## CdHgTe2 (#26), (110) surface, 8.0 Å slab
hybrid DFT (HSE06) results
computed minimum direct band gap: 1.686 eV

## WSSe (R3m)
hybrid DFT (HSE06) results
computed minimum direct band gap: 2.290 eV
expt.: WSSe (alloy, P63/mmc): optical gap = 1.77 eV (1 layer, micro-photoluminescence peak)

## Pb3SSe2 (#71), (001) surface, 19.2 Å slab
revTPSS results
computed minimum direct band gap: 0.310 eV

## stishovite (silica) (#136), (110) surface, 8.9 Å slab
HSE06@PBE results
computed minimum direct band gap: 5.544 eV
expt.: bulk SiO2 (P42/mnm): optical gap = 8.75 eV (single crystal, 290 K, optical absorption threshold)

## HfSSe (#8), two-dimensional structure, 1 monolayer
HSE06@PBE results
computed minimum direct band gap: 1.678 eV

## BrC2Y3 (#164)
hybrid DFT (HSE06) results
computed minimum direct band gap: 0.814 eV

## AsGeSe (#52)
PBE+D3(BJ) results
computed minimum direct band gap: 1.320 eV

## 1T-SSeSn, two-dimensional structure, 3-layer stack
HSEsol results
computed minimum direct band gap: 1.685 eV